Q: What does DFT-PBE give for orthorhombic Li₁₃Ga₅ (Amm2, No. 38)?
A: The cell volume per atom is 16 Å^3/atom.

Task: estimate the DFT-r2SCAN result for orthorhombic Cs₂RhO₂ (Immm, No. 71).
Answer: cell volume per atom 21 Å^3/atom

Task: estimate the DFT-r2SCAN result for cubic Pt₃In₇ (Im-3m, No. 229).
Answer: cell volume per atom 21 Å^3/atom
Experimentally, Pt3In7 (Im-3m) has a volume of 20.95 Å³/atom (293 K, diffraction).

Q: What does r2SCAN+U give for tetragonal Ba₂BiCoO₆ (I4/mmm, No. 139)?
A: The cell volume per atom is 14 Å^3/atom.

Q: What does DFT-PBEsol give for CsTaS3 (P212121)?
A: The cell volume per atom is 27 Å^3/atom.

Q: What does r2SCAN+D3 give for monoclinic Cs₅Sc₃Sb₂Te₁₀ (C2/m, No. 12)?
A: The cell volume per atom is 37 Å^3/atom.

Q: What does DFT-HSE06 give for monoclinic HgWO₄ (C2/c, No. 15)?
A: The cell volume per atom is 14 Å^3/atom.
As measured, it has a volume of 13.47 Å³/atom (295 K, diffraction).

Task: estimate the DFT-r2SCAN result for hexagonal CrMoN₂ (P6₃/mmc, No. 194).
Answer: cell volume per atom 9 Å^3/atom

Task: estimate the r2SCAN+rVV10 result for orthorhombic Ag₃AsS₄ (Pmn2₁, No. 31).
Answer: cell volume per atom 22 Å^3/atom
Experiment gives it a volume of 22.33 Å³/atom (diffraction).

Q: What does r2SCAN+U+rVV10 give for rhombohedral ZnCo₂MnO₄ (R-3m, No. 166)?
A: The cell volume per atom is 10 Å^3/atom.

Task: estimate the DFT-r2SCAN result for tetragonal Zr₅Os₃C (P4/nmm, No. 129).
Answer: cell volume per atom 17 Å^3/atom

Q: What does r2SCAN+rVV10 give for trigonal Ba₂As (P-3m1, No. 164)?
A: The cell volume per atom is 53 Å^3/atom.
Experiment gives Ba2As (I4/mmm) a volume of 38.07 Å³/atom (diffraction).